Calculated properties

Crystal; Space group; Method; Result; measured
CaFNa2O4P; P21/c; DFT-HSE06; calculated least direct gap 6.71 eV; -
GeKSb; P63mc; DFT-HSE06; calculated least direct gap 0.83 eV; -
InPS2Se2; P-1; r²SCAN+rVV10; calculated least direct gap 1.47 eV; -
AlGa2N3; P3m1; DFT-HSE06; calculated least direct gap 3.15 eV; AlGa2N3 (alloy, P63mc): band gap 4.09 eV (film, photoluminescence peak)
CuMoO7W; P-1; DFT-HSE06; calculated least direct gap 2.86 eV; -
AgZn2AlO4; I-42m; DFT-HSE06; calculated least direct gap 2.43 eV; -
BeO3Zn2; Cmc21; DFT-HSE06; calculated least direct gap 3.95 eV; -
BiLaO2S; Cmcm; DFT-HSE06; "calculated least direct gap 3.43 eV; calculated band gap with spin-orbit coupling 3.03 eV; density 7.45 g/cm³; energy above competing phases 65 meV/atom"; -
MnMoO4; Cm; DFT-HSE06; "calculated least direct gap 2.58 eV; density 4.93 g/cm³; energy above competing phases 124 meV/atom"; MnMoO4 (α, C2/m): density 4.05 g/cm³ (297 K, pycnometry)
CaMnO3; R-3; r²SCAN+U; calculated least direct gap 2.76 eV; CaMnO3 (Pnma): band gap 1.55 eV (onset of optical conductivity)
S2Sn; R-3m; HSE06+D3; "calculated least direct gap 2.06 eV; density 4.60 g/cm³; energy above competing phases -77 meV/atom"; "S2Sn (CdI2 type (C6), P-3m1): smallest direct gap 2.88 eV (direct transition, optical absorption); S2Sn (P-3m1): density 4.6 g/cm³ (specific gravity relative to water)"
InLiO2; Pna21; DFT-HSE06; "calculated least direct gap 3.19 eV; calculated band gap with spin-orbit coupling 3.18 eV"; InLiO2 (tetragonal, I41/amd): band gap 4.0 eV (powder, UV-vis diffuse reflectance)
Bi2PbSe2Te2; Pnma; HSE06+D3; "calculated least direct gap 0.95 eV; density 8.53 g/cm³; energy above competing phases 63 meV/atom"; -
Zn2Sn3O8; C2/m; DFT-HSE06; calculated least direct gap 3.25 eV; -
chalcopyrite GeN2Zn; -; DFT-HSE06; calculated least direct gap 3.00 eV; GeN2Zn (Pna21): band gap 3.2 eV
InS; R3m; DFT-r2SCAN; calculated least direct gap 1.63 eV; InS (orthorhombic, Pnnm): smallest direct gap 2.58 eV (single crystal, 10 K, optical absorption)
Be2Mg2N4Ti; R-3m; DFT-HSE06; calculated least direct gap 2.70 eV; -
SeTe2; P21/c; DFT-HSE06; calculated least direct gap 1.36 eV; -
Ge2Si; P42/ncm; DFT-HSE06; calculated least direct gap 2.05 eV; -
ilmenite-type GeMgO3; -; DFT-HSE06; "calculated least direct gap 6.08 eV; calculated band gap with spin-orbit coupling 5.94 eV"; GeMgO3 (Pbca): optical gap 5.68 eV (polycrystal, 295 K, diffuse reflectance)
As2CuLi; Pna21; DFT-HSE06; "calculated least direct gap 1.39 eV; density 5.16 g/cm³; energy above competing phases -14 meV/atom"; -
Sn2GeO6; P42/mnm; DFT-r2SCAN; calculated least direct gap 1.82 eV; -
Cu2Mg2CdTe4; P-3m1; DFT-HSE06; calculated least direct gap 1.58 eV; -
Hg5S12Zn7; C2; r²SCANh; "calculated least direct gap 1.82 eV; calculated band gap with spin-orbit coupling 1.81 eV; density 5.83 g/cm³; energy above competing phases 19 meV/atom"; -